Calculations on Na2Ti2As2H [I4/mmm, tetragonal] (element: H) with PBEsol, harmonic yield a lowest non-acoustic phonon frequency at Γ using the PBEsol functional (negative values denote imaginary modes) of 124 1/cm, a highest zone-centre vibrational frequency in PBEsol neglecting LO–TO splitting of 1174 1/cm, a lowest cell-doubling zone-boundary phonon frequency from PBEsol (imaginary frequencies given as negative) of 39 1/cm, a most negative phonon frequency (PBEsol, 0 if no imaginary modes) of 0 1/cm, a maximum phonon frequency (PBEsol) of 1247 1/cm and a PBEsol mean phonon frequency ⟨ω⟩ of 295 1/cm.
In experiments on Cs2AgBiCl6 (Fm-3m), the highest zone-centre phonon is 282 cm⁻¹ (powder, Raman). With PBEsol, harmonic, we obtain for Cs2AgBiCl6 [P-3m1, trigonal] a lowest non-acoustic phonon frequency at Γ using the PBEsol functional (negative values denote imaginary modes) of 22 1/cm, a highest zone-centre vibrational frequency in PBEsol neglecting LO–TO splitting of 249 1/cm, a lowest cell-doubling zone-boundary phonon frequency from PBEsol (imaginary frequencies given as negative) of -7 1/cm and a maximum phonon frequency (PBEsol) of 249 1/cm.
Calculations on K3BC2N2 [Imm2, orthorhombic] with PBEsol, harmonic yield a lowest non-acoustic phonon frequency at Γ using the PBEsol functional (negative values denote imaginary modes) of 62 1/cm, a highest zone-centre vibrational frequency in PBEsol neglecting LO–TO splitting of 1879 1/cm, a lowest cell-doubling zone-boundary phonon frequency from PBEsol (imaginary frequencies given as negative) of -5 1/cm, a most negative phonon frequency (PBEsol, 0 if no imaginary modes) of -18 1/cm and a maximum phonon frequency (PBEsol) of 1923 1/cm.
Calculations on BeHfF6 [P1, triclinic] with PBEsol, harmonic yield a lowest non-acoustic phonon frequency at Γ using the PBEsol functional (negative values denote imaginary modes) of 101 1/cm, a highest zone-centre vibrational frequency in PBEsol neglecting LO–TO splitting of 784 1/cm, a lowest cell-doubling zone-boundary phonon frequency from PBEsol (imaginary frequencies given as negative) of 32 1/cm, a most negative phonon frequency (PBEsol, 0 if no imaginary modes) of 0 1/cm, a maximum phonon frequency (PBEsol) of 907 1/cm and a PBEsol mean phonon frequency ⟨ω⟩ of 349 1/cm.
With PBEsol, harmonic, we obtain for K2Li2Th3P4 [P3m1, trigonal] (element: K) a lowest non-acoustic phonon frequency at Γ using the PBEsol functional (negative values denote imaginary modes) of 25 1/cm, a highest zone-centre vibrational frequency in PBEsol neglecting LO–TO splitting of 450 1/cm, a lowest cell-doubling zone-boundary phonon frequency from PBEsol (imaginary frequencies given as negative) of 4 1/cm, a most negative phonon frequency (PBEsol, 0 if no imaginary modes) of 0 1/cm, a maximum phonon frequency (PBEsol) of 450 1/cm and a PBEsol mean phonon frequency ⟨ω⟩ of 195 1/cm.
Calculations on Li4TcO5 [I4/m, tetragonal] with PBEsol, harmonic yield a lowest non-acoustic phonon frequency at Γ using the PBEsol functional (negative values denote imaginary modes) of 184 1/cm, a highest zone-centre vibrational frequency in PBEsol neglecting LO–TO splitting of 713 1/cm, a lowest cell-doubling zone-boundary phonon frequency from PBEsol (imaginary frequencies given as negative) of 81 1/cm, a most negative phonon frequency (PBEsol, 0 if no imaginary modes) of 0 1/cm, a maximum phonon frequency (PBEsol) of 739 1/cm and a PBEsol mean phonon frequency ⟨ω⟩ of 382 1/cm.
Calculations on LiCoNbSe4 [R3m, rhombohedral] with PBEsol, harmonic yield a lowest non-acoustic phonon frequency at Γ using the PBEsol functional (negative values denote imaginary modes) of 35 1/cm, a highest zone-centre vibrational frequency in PBEsol neglecting LO–TO splitting of 309 1/cm, a lowest cell-doubling zone-boundary phonon frequency from PBEsol (imaginary frequencies given as negative) of 15 1/cm, a most negative phonon frequency (PBEsol, 0 if no imaginary modes) of 0 1/cm, a maximum phonon frequency (PBEsol) of 311 1/cm and a PBEsol mean phonon frequency ⟨ω⟩ of 185 1/cm.
Calculations on Li7Si2 [P-6m2, hexagonal] with PBEsol, harmonic yield a lowest non-acoustic phonon frequency at Γ using the PBEsol functional (negative values denote imaginary modes) of -102 1/cm, a highest zone-centre vibrational frequency in PBEsol neglecting LO–TO splitting of 436 1/cm, a lowest cell-doubling zone-boundary phonon frequency from PBEsol (imaginary frequencies given as negative) of -58 1/cm, a most negative phonon frequency (PBEsol, 0 if no imaginary modes) of -102 1/cm and a maximum phonon frequency (PBEsol) of 480 1/cm.